DFT results

1. Ba2AsI [R-3m]: r2SCAN+rVV10 with independent particles and HSE06's gap, where absorption reaches 1 per μm absorption onset (α = 1 μm⁻¹) 1.83 eV
2. PtO2 [Pbcn], temperature: 300: Boltzmann equation in PET-MAD, on a structure that the potential relaxed and DFT didn't directionally averaged lattice contribution to the thermal conductivity at 300 K (MLFF + BTE) 61.84 W m-1 K-1, phonon thermal conductivity in the direction of highest conductivity at 300 K from Boltzmann transport calculations with an ML potential 70.03 W m-1 K-1, smallest principal value of the MLIP-based BTE lattice thermal conductivity tensor at 300 K 53.77 W m-1 K-1, κL anisotropy (max/min) at 300 K from the phonon BTE with an ML potential 1.30, orientation-averaged phonon thermal conductivity at 300 K excluding phonon-isotope scattering (BTE with MLIP force constants) 63.02 W m-1 K-1, mean frequency-normalised phonon linewidth at 300 K from MLIP-based Boltzmann transport 0.4 %
3. NbP3O10 [P2_1/c]: r2SCAN heat of formation -2.39 eV/atom
4. MgBeGeSe4 [I-4]: r2SCAN+rVV10 V/N 23.5 Å³ per atom
5. K5Na2Se [P-3m1]: r2SCAN heat of formation -0.39 eV/atom
6. KNa2AgBr4 [I-4m2]: r2SCAN clamped-ion dielectric permittivity ε(∞) 3.18
7. Bi2SnSe4 [C2/m]: HSE06 computed smallest direct band-gap energy Eg,dir 0.77 eV
8. CsHfF5 [P4/m]: r2SCAN, of the electrons alone, at long wavelengths optical birefringence 0.005, refr. index 1.439
9. ScI3 [R-3]: the Bethe-Salpeter equation (on r2SCAN's bands) total oscillator strength f_tot of the first bright exciton 0.44 per nm³, exciton singlet–triplet splitting 27.4 meV, first bright exciton's oscillator strength in its most strongly absorbed polarisation 0.7 per nm³, lowest singlet exciton binding energy from the Bethe–Salpeter equation 0.659 eV, splitting between the lowest singlet and the lowest bright exciton 46 meV
10. Gd3NF6 [Imm2]: r2SCAN V/N 13.2 Å³ per atom
11. KCrMoS4 [Pm]: r2SCAN+rVV10 net spin moment 0.00 Bohr magnetons per atom
12. TaN [P-62m]: r2SCAN V/N 11.4 Å³ per atom; vs expt.: volume = 11.34 Å³/atom (diffraction)
13. Sc7Zr3Si6 [P-62m]: r2SCAN net spin moment 0.00 Bohr magnetons per atom
14. TlSbS2 [P2_1/m]: PBE hole effective mass in the heaviest direction 0.87 mₑ, valence-band DOS effective mass 1.37 mₑ, separation ΔE between the top valence band and the next lower band at the hole band edge 0.45 eV, smallest separation ΔE_min to the next band for near-edge hole states 0.18 eV, largest effective mass of either carrier type along any direction 0.87 mₑ
15. NaZnP [P6_3/mmc]: HSE06 computed smallest direct band-gap energy Eg,dir 2.03 eV
16. AgTi4S8 [P2/m]: r2SCAN+rVV10 ωp,max 2.68 eV, maximum-to-median ratio of the three principal plasma frequencies 1.0
17. Ca3Au3SnAs2 [P-62m]: r2SCAN D_calc 8.24 g/cm³, energy above the convex hull of competing phases 42 meV/atom, cohesive energy per atom 3.72 eV/atom, electronic DOS g(EF) 0.19 per eV per atom
18. PtIn2 [Fm-3m]: r2SCAN resistivity ρ at 300 K 5.8 micro-ohm cm
19. RbSrVO4 [Cmcm]: r2SCAN net spin moment 0.00 Bohr magnetons per atom
20. TlGe3TeBr5 [P3m1]: optB86b-vdW heat of formation -0.46 eV/atom
21. Li3AuSn [R3m]: r2SCAN+rVV10 heat of formation -0.42 eV/atom
22. Pb4Bi2Se [R-3m]: HSE06 with spin-orbit coupling SOC-included electronic gap at the HSE06 level 0.00 eV, HSE06 topologically non-trivial gap 0.00 eV
23. BaGaH5 [R32]: PBE heat of formation -0.23 eV/atom
24. ScMgRh4Pb2 [R-3m]: r2SCAN computed E_gap 0.00 eV
25. SrHCl [P4/nmm]: HSE06 computed E_gap 5.11 eV
26. HgPd2PtS4 [P2_1/c]: r2SCAN computed E_gap 0.72 eV
27. ScOF [Pmn2_1]: GW (G0W0@r2SCAN) computed E_gap 7.56 eV
28. Rb2Nb4O5F2 [I4/mmm]: PBEsol with the coupling to phonons γ 6.45 mJ/(mol K²)
29. Cu2Si3P5 [Imm2]: r2SCAN net spin moment 0.00 Bohr magnetons per atom
30. AuBr2Cl [I4/mcm]: r2SCAN+rVV10 net spin moment 0.00 Bohr magnetons per atom
31. cubic LiZnSb: HSE06 computed smallest direct band-gap energy Eg,dir 1.65 eV, computed energy gap including spin-orbit interaction 1.14 eV
32. Sr4Bi3 [I-43d]: PBEsol full-QHA αV/3 at 300 K (PBEsol) 21.2 ×10⁻⁶ K⁻¹, fraction of the positive thermal expansion canceled by negative-Grüneisen modes at 300 K (PBEsol) 0.0 %, (∂T/∂P)_S at 300 K from PBEsol 14.8 K/GPa